EAM (force field) run on tetragonal CuMoTi in P4/nmm, No. 129 finished: second-order elastic constant C44 = 82.61 GPa, ν (Hill average) = 0.294, longitudinal wave velocity of the polycrystalline aggregate = 5.512 km/s, polycrystalline transverse sound velocity = 2.975 km/s, Debye temperature from elastic constants = 399.4 K
r2SCAN+SOC run on rhombohedral TaV₂MoC₄ in R3m, No. 160 finished: density of states within about 0.2 eV of the Fermi energy = 0.412 states/eV per atom
PBEsol run on Al7P3As3Sb in R3m finished: second-order elastic constant C44 = 34.43 GPa, ν (Hill average) = 0.272, empirical Vickers hardness estimate = 6.008 GPa, longitudinal wave velocity of the polycrystalline aggregate = 6.208 km/s, polycrystalline transverse sound velocity = 3.474 km/s, Debye temperature from elastic constants = 407.1 K
r2SCAN+D3(BJ) run on orthorhombic Sn₄N₄At₃Br in Fmm2, No. 42 finished: E_form = -0.13 eV/atom
optPBE-vdW run on trigonal Sr₂CN₂F₂ in P3̄m1, No. 164 (remark: doubtful) finished: hole conductivity effective mass (directional harmonic mean) = 6.206 m0
HSE06 run on orthorhombic TlLiNa₂I₄ in Cmmm, No. 65, +1% biaxial strain in the (010) plane, other dimensions held finished: theoretical band gap E_g = 3.61 eV
Stillinger-Weber (force field) run on rhombohedral CdHg₄SeTe₄ in R3m, No. 160, +1.2% shear strain between [11-20] and [0001] (remark: without LO-TO splitting) finished: ω_max(Γ) = 201 cm-1
LDA run on NiAs-type BaO in P63/mmc finished: V/N = 19.3 A^3/atom
PET-MAD-S 1.6 (machine-learned potential) run on tetragonal SrBaCl₄ in P4/nmm, No. 129, 2 + 2 superlattice finished: G_VRH = 13.24 GPa, VRH-averaged elastic modulus E = 35.30 GPa, ν (Hill average) = 0.333, longitudinal wave velocity of the polycrystalline aggregate = 3.995 km/s, polycrystalline transverse sound velocity = 2.000 km/s, Debye temperature from elastic constants = 213.4 K
MACE-MPA-0 (machine-learned potential) run on orthorhombic scandium tantalate in Cmmm, No. 65 finished: compression modulus = 187 GPa
PBEsol run on monoclinic Rh₄Ta₃Hf in Cm, No. 8, -0.8% biaxial strain in the (001) plane finished: lowest zone-center optical phonon frequency (negative if imaginary) = 74.56 cm-1
r2SCAN run on orthorhombic Al₃Cu₅ in Cmmm, No. 65 finished: density of states within about 0.2 eV of the Fermi energy = 0.217 states/eV per atom
r2SCAN run on YInP2O8 in I-4m2 finished: longitudinal wave velocity of the polycrystalline aggregate = 7.150 km/s, polycrystalline transverse sound velocity = 3.751 km/s, Debye temperature from elastic constants = 553.4 K
r2SCAN+SOC run on TaTiSi in Fmmm, on the lattice of HfTiSi finished: density of states within about 0.2 eV of the Fermi energy = 0.693 states/eV per atom
PBEsol run on trigonal FeHfS₂ in P3̄1m, No. 162 (remark: not the ground state; doubtful: the cell and its end members may not have kept one structure) finished: energy of mixing ΔE_mix (reference states: HfS and FeS, both in space group P63/mmc) = 94.02 meV atom⁻¹
r2SCAN run on monoclinic Mg₂CaCs₂S₄ in C2/m, No. 12 finished: E_form = -1.78 eV/atom
LDA run on tetragonal Bi₂OS₂ in P4/nmm, No. 129, +3% biaxial strain in the (110) plane finished: strain energy per atom = 18.81 meV atom⁻¹, average in-plane stress (σ_xx + σ_yy)/2 (tensile > 0) = 4.427 GPa
r2SCAN run on cubic In₂MnV in F4̄3m, No. 216 finished: V/N = 19.8 A^3/atom
HSE06 run on orthorhombic GaV in Cmcm, No. 63, +0.75% biaxial strain in the (001) plane finished: density of states within about 0.2 eV of the Fermi energy = 0.243 states/eV per atom, mean magnitude of the group velocity on the Fermi surface = 4.564 10⁵ m/s
TASK run on monoclinic Ca₃AlGa₂Si₂NbO₁₄ in C2, No. 5, +1% uniaxial strain along [100], other dimensions held finished: theoretical lowest direct bandgap = 4.933 eV
r2SCAN+SOC run on CdSn3S4 in P4/mmm finished: V/N = 23.5 A^3/atom
MACE-MPA-0+D3(BJ) (machine-learned potential) run on LiCdBO3 in P-1 finished: V/N = 11.2 A^3/atom; vs lab value: volume 10.99 Å³/atom (diffraction)
PET-MAD-S 1.6 (machine-learned potential) run on rhombohedral HgMgNa₂F₆ in R3, No. 146 finished: V/N = 13.3 A^3/atom
HSE06 run on BSi2Bi in I-42d (remark: doubtful: it includes the strain energy of another functional's geometry) finished: E_form = 0.30 eV/atom